Calculated properties

Bi2WO4(TeO3)2 (space group C2/c), (001) surface / r2SCAN+rVV10 / semilocal ionisation energy 6.77 eV / semilocal electron affinity 3.60 eV
zircon dysprosium vanadate(100) surface, atoms: as cut / r2SCAN+rVV10 (remark: 4f levels left out) / semilocal ionisation energy 7.76 eV / semilocal electron affinity 4.43 eV
cadmium diarsenide(411) surface (space group #98) / r2SCAN+rVV10 / semilocal ionisation energy 5.13 eV / semilocal electron affinity 4.51 eV
Ca$_3$Al$_3$N$_5$(001) surface (space group #2), atoms: as cut / DFT-r2SCAN / semilocal ionisation energy 5.95 eV / semilocal electron affinity 2.75 eV
silver bismuth tungstate(11-1) surface (space group #12) / r2SCAN+rVV10 / semilocal ionisation energy 6.55 eV / semilocal electron affinity 3.64 eV
Li4Hf3S8 (space group R-3m), (0001) surface / r2SCAN+rVV10 / semilocal ionisation energy 4.36 eV / semilocal electron affinity 3.34 eV
chalcopyrite silver indium sulfide(101) surface, against: CdS / r2SCAN+rVV10 / semilocal ionisation energy 5.88 eV / semilocal electron affinity 5.01 eV
Na$_3$Mg$_2$SbS$_6$(10-1) surface (space group #12) / r2SCAN+rVV10 / semilocal ionisation energy 5.78 eV / semilocal electron affinity 4.36 eV
CaTa2O6 (space group Pmma), (100) surface / DFT-r2SCAN (remark: about 0.3 eV more on a face of like energy) / semilocal ionisation energy 5.23 eV / semilocal electron affinity 1.93 eV
CdAlSbS(010) surface (space group #29) / r2SCAN+rVV10 / semilocal ionisation energy 5.14 eV / semilocal electron affinity 3.56 eV
chalcopyrite ZnSnP2 (space group I-42d), (110) surface / r2SCAN+rVV10 (remark: about 0.4 eV less on a face of like energy) / semilocal ionisation energy 5.36 eV / semilocal electron affinity 4.08 eV; vs expt.: ZnSnP2 (I-42d): ionisation energy = 5.2 eV; ZnSnP2 (chalcopyrite, I-42d): electron affinity = 4.25 eV
Bi$_2$Si$_3$O$_9$(10-10) surface (space group #176), against: GaN / DFT-r2SCAN / semilocal ionisation energy 7.87 eV / semilocal electron affinity 3.42 eV
indium gallium zinc oxide(001) surface (space group #11) / r2SCAN+rVV10 / semilocal ionisation energy 6.62 eV / semilocal electron affinity 5.04 eV
TiSn$_2$O$_6$(110) surface (space group #136) / DFT-r2SCAN / semilocal ionisation energy 7.87 eV / semilocal electron affinity 5.64 eV
aragonite-type lanthanum borate(010) surface, against: GaN / DFT-r2SCAN / semilocal ionisation energy 7.12 eV / semilocal electron affinity 1.87 eV / barrier for electrons from GaN without a hybrid 1.74 eV / barrier for holes from GaN without a hybrid 1.15 eV / limiting barrier from GaN without a hybrid 1.15 eV
MgCdS$_2$(110) surface (space group #122) / r2SCAN+rVV10 / semilocal ionisation energy 6.62 eV / semilocal electron affinity 3.93 eV
BaV2O6 (space group C222), (010) surface, atoms: as cut, against: SiC / DFT-r2SCAN / semilocal ionisation energy 5.32 eV / semilocal electron affinity 2.02 eV
aluminum antimonide(110) surface / r2SCAN+rVV10 / semilocal ionisation energy 5.02 eV / semilocal electron affinity 3.63 eV; vs expt.: ionisation energy = 5.22 eV ((110) face), electron affinity = 3.6 eV ((110) face, photoelectric threshold minus the band gap)
MgZn$_4$Te$_5$(312) surface (space group #82), against: ZnTe / r2SCAN+rVV10 / semilocal ionisation energy 5.53 eV / semilocal electron affinity 3.47 eV
silver bismuth tetraiodide(110) surface (space group #74), atoms: as cut, against: InP / r2SCAN+rVV10 / semilocal ionisation energy 5.53 eV / semilocal electron affinity 4.24 eV; vs expt.: AgBiI4 (cubic, Fd-3m): ionisation energy = 6.3 eV (film, UPS)
MgSbF$_5$(010) surface (space group #15) / r2SCAN+rVV10 (remark: about 0.7 eV less on a face of like energy) / semilocal ionisation energy 8.03 eV / semilocal electron affinity 3.14 eV
tantalum borate(100) surface (space group #141), against: InP / DFT-r2SCAN / semilocal ionisation energy 8.18 eV / semilocal electron affinity 4.14 eV
Pr$_3$TaO$_4$Cl$_6$(10-10) surface (space group #176) / r2SCAN+rVV10 (remark: 4f levels left out) / semilocal ionisation energy 8.73 eV / semilocal electron affinity 4.50 eV
calcium scandate(100) surface (space group #62) / DFT-r2SCAN / semilocal ionisation energy 4.79 eV / semilocal electron affinity 0.76 eV